Calculated properties

1. TaWO<sub>4</sub> (P-42<sub>1</sub>m, #113), point defect V<sub>Ta</sub><sup>0</sup>, cell size N<sub>atoms</sub> = 24: r2SCAN average outward relaxation of the first-neighbor shell around the defect 0.108 Å, max. displacement of host atoms 0.396 Å
2. CsCl-type AgMg(110), 9.3 Å slab: LDA DOS within ~0.2 eV of E<sub>F</sub> 0.316 states/eV per atom
3. ditantalum nitride (I4<sub>1</sub>/amd, #141): PBEsol volume per atom 12.9 Å3/atom
4. cubic perovskite strontium stannate: PBE (remark: doubtful) mean high-frequency relative permittivity 4.403, mean long-wavelength refractive index 2.098
5. anti-NiAs-type niobium nitride(10-10), 12.8 Å slab: r2SCAN mean distance to the closest neighbouring atom 2.178 Å, slab thickness between the outermost nuclei 11.64 Å, shortest interatomic contact 2.137 Å
6. TiHfSi<sub>2</sub> (Pmc2<sub>1</sub>, #26), point defect Mn<sub>Ti</sub>, site fraction 1/8: PBE a-axis lattice constant 3.715 Å, cell length b 5.133 Å, lattice parameter c 6.747 Å, mean dopant–neighbour distance over the 7 closest atoms 2.671 Å, relative change in mean atomic volume -0.372 %
7. nickel oxide (Fm-3m, #225): PBEsol (remark: not the ground state) a-axis lattice constant 4.113 Å [observed: a = 4.177 Å (298 K)]
8. Mg<sub>4</sub>S<sub>3</sub>Te (P3m1, #156): HSE06@PBE calculated energy band gap 2.17 eV
9. CuAg<sub>3</sub>I<sub>4</sub> (P-43m, #215), point defect O<sub>i</sub><sup>0</sup>, cell size N<sub>atoms</sub> = 32: PBE max. displacement of host atoms 0.744 Å
10. GeSi<sub>7</sub>(010) (Cmm2, #35), H-terminated 9.5 Å slab: PBEsol E<sub>vac</sub> − E<sub>CBM</sub> 3.92 eV
11. tetragonal BaFe2As2 (I4/mmm), (101) surface, 3.7 Å film: PBEsol (remark: doubtful) work function 4.31 eV [observed: BaFe2As2 (122-type iron arsenide, I4/mmm): work function = 1.8 eV ((001) face, photoemission spectroscopy)]
12. beta-Si3N4 (P63/m), (0001) surface, 4.4 Å film: LAK E<sub>vac</sub> − E<sub>CBM</sub> 4.26 eV [observed: Si3N4 (amorphous): electron affinity = 2 eV]
13. GeSiN<sub>2</sub>O (Cc, #9): HSE06@PBE calculated E<sub>g</sub>^dir 5.176 eV
14. NiCo<sub>3</sub>Si<sub>8</sub> (Cmmm, #65), point defect Ru<sub>Co</sub> (site 2 of 2), site fraction 1/6: r2SCAN substitution energy E<sub>sub</sub> 0.70 eV
15. Al<sub>5</sub>P<sub>2</sub>As<sub>3</sub>(100) (I-4m2, #119), 7.9 Å slab: PBEsol surface energy 0.86 J/m^2
16. zinc-blende CdSe (F-43m), neutral Se vacancy, 32-atom cell: HSE06@PBE calculated widest band gap in the vicinity of the Fermi level 1.981 eV, calculated E<sub>LUMO</sub> − E<sub>HOMO</sub> 1.981 eV [observed: undoped CdSe (zincblende, F-43m): band gap = 1.7 eV (300 K)]
17. SnSiGe2 (C2/m): PET-MAD-S 1.6 (machine-learned potential) volume per atom 24.9 Å3/atom
18. gold(I) iodide (P4<sub>2</sub>/ncm, #138), two-dimensional crystal, 1L nanosheet: rVV10 conduction-band effective mass 1.39 m0
19. MoTi(010) (Cmmm, #65), 4.6 Å slab: LDA DOS within ~0.2 eV of E<sub>F</sub> 1.113 states/eV per atom
20. Al<sub>2</sub>GaIn<sub>2</sub>Sb<sub>5</sub> (Cm, #8): PET-OMat-S (machine-learned potential) volume per atom 32.5 Å3/atom
21. Zn<sub>4</sub>CdSe<sub>5</sub>(11-20) (R3m, #160), 4.1 Å slab: rev-vdW-DF2 calculated E<sub>g</sub>^dir 2.160 eV [observed: Cd0.2Zn0.8Se (alloy, zincblende, F-43m): band gap = 2.37 eV (film, 300 K, spectroscopic ellipsometry)]
22. B2 nickel monoaluminide(110), 8.2 Å slab: SevenNet-l3i5 (machine-learned potential) surface energy 1.48 J/m^2
23. B<sub>2</sub>Si<sub>13</sub>Sn<sub>15</sub> (P1, #1), far configuration: LDA (remark: doubtful: it includes the strain energy of another functional's geometry) E<sub>int</sub> of the pair (< 0 for attraction) 0.018 eV
24. MoNbN<sub>2</sub> (P-6m2, #187), point defect V<sub>Nb</sub><sup>0</sup>, pure-element reservoirs, 36-atom supercell: PBE (remark: doubtful: it includes the strain energy of another functional's geometry) ΔE<sub>f</sub> 0.08 eV